First-principles data

r2SCAN+SOC gives Au2CdSnTe4 (I-42m) a computed bandgap of 0.00 eV.
DFT (PBEsol) predicts that Si$_{3}$GeSn$_{2}$ (I-4m2) ((001) biaxial strain, ε = +1%) has a cell volume per atom of 25.2 Å³ per atom.
DFT (PBEsol) predicts that SrGaP (strontium gallium phosphide) (P4/nmm) (at the lattice parameters of SrSnP) has a softest optical mode frequency at q = 0 (negative if unstable) of -53.67 1/cm.
MS-B86bl gives Ag$_{3}$SO$_{4}$F (P-43m) a cell volume per atom of 14.7 Å³ per atom.
PET-MAD-S 1.6 (machine-learned potential) predicts that K$_{2}$HfWO$_{6}$ (potassium hafnium tungsten oxide) (Fm-3m) has a polycrystalline P-wave velocity of 6.760 km/s, a polycrystalline transverse sound velocity of 3.951 km/s and a Debye characteristic temperature from elastic data of 555.6 K.
DFT-LDA predicts that Ag$_{2}$CdTiTe$_{4}$ (silver cadmium titanium telluride) (I-42m) (remark: doubtful: it includes the strain energy of another functional's geometry) has an E$_{f}$ of -0.20 eV atom⁻¹.
r2SCAN meta-GGA gives In$_{2}$HfBr$_{6}$ (indium hafnium bromide) (C2/m) (remark: doubtful) a CBM effective mass of 1.44 m_0.
PET-OMat-S (machine-learned potential) predicts that MgZrIrMn intermetallic (F-43m) has a cell volume per atom of 16.8 Å³ per atom.
HSE06 hybrid DFT gives K$_{2}$AlGaTe$_{4}$ (potassium aluminum gallium telluride) (I-42m) an elastic stiffness coefficient c$_{13}$ of 6.75 GPa, an elastic stiffness coefficient c$_{33}$ of 62.01 GPa, an elastic stiffness coefficient c$_{44}$ of 10.20 GPa, a Poisson's ratio ν$_{H}$ in the Hill approximation of 0.239, a polycrystalline P-wave velocity of 2.816 km/s and a polycrystalline transverse sound velocity of 1.648 km/s.
r2SCAN meta-GGA gives TiCu3 (P4/mmm) a cell volume per atom of 12.7 Å³ per atom.
SevenNet-0 (machine-learned potential) predicts that AlGa$_{7}$N$_{5}$As$_{3}$ (P3m1) ((0001) biaxial strain, ε = -3%) has a softest optical mode frequency at q = 0 (negative if unstable) of 47.02 1/cm.
r2SCAN meta-GGA gives stannite SnCu$_{2}$BeSe$_{4}$ a computed bandgap of 0.00 eV.
r2SCAN meta-GGA gives BaSrCoPdN (Imma) a cell volume per atom of 21.5 Å³ per atom.
LDA (VWN) gives Li2AgZn (P4/mmm) (at 6 GPa) (remark: doubtful) a mean magnitude of the group velocity on the Fermi surface of 8.864 10⁵ m/s.
DFT (PBEsol) predicts that ZnMg$_{3}$RbPAs$_{2}$ (Pmm2) (remark: without LO-TO splitting) has a highest Γ-point phonon frequency of 324 1/cm.
r2SCAN meta-GGA predicts that RbSr2O6At (R-3) has a cell volume per atom of 17.7 Å³ per atom.
PET-OMat-S (machine-learned potential) predicts that Hf$_{4}$RuAl intermetallic (I422) has a softest optical mode frequency at q = 0 (negative if unstable) of 41.09 1/cm.
DFT (PBEsol) gives Ba$_{3}$SrAg$_{4}$Se$_{6}$ (barium strontium silver selenide) (Cm) ((100) biaxial strain, ε = -1.5%) a softest optical mode frequency at q = 0 (negative if unstable) of 40.05 1/cm.
AM05 predicts that Ca$_{5}$NbO$_{6}$ (calcium niobium oxide) (C2/m) has an E$_{f}$ of -2.73 eV atom⁻¹.
r2SCAN meta-GGA gives Ca$_{2}$Ta$_{2}$O$_{7}$ (calcium tantalum oxide) (C2/m) a cell volume per atom of 16.0 Å³ per atom. When Ca2Ta2O7 (Fd-3m) is measured, the volume is 12.67 Å³/atom (diffraction).
HSE06 hybrid DFT predicts that TaAsO$_{5}$ (P4/nmm) has a cell volume per atom of 12.8 Å³ per atom.
HSE06 hybrid DFT gives Ba$_{2}$CaS$_{3}$ (barium calcium sulfide) (P-3m1) a computed direct band gap of 3.445 eV.
r2SCAN meta-GGA gives Sn$_{5}$C$_{4}$Ge (Cm) a cell volume per atom of 18.1 Å³ per atom.
DFT (PBEsol) gives Hg4Se3S (P-43m) a maximum zone-centre phonon frequency ω$_{max}$ of the modelled cell of 235.8 1/cm and an alloy formation enthalpy from the F-43m parent compounds HgSe and HgS of 3.558 meV per atom.